Compound & Symmetry & Method & Result & measured \\
\hline
PbAs2S4 & R-3m & sX-LDA & theoretical min. direct gap 1.102 eV & - \\
BeNaAs & P$\bar{6}$m2 & r²SCAN & mean atomic volume 19.0 Å³/atom & BeNaAs (P63/mmc): volume 18.85 Å³/atom (diffraction) \\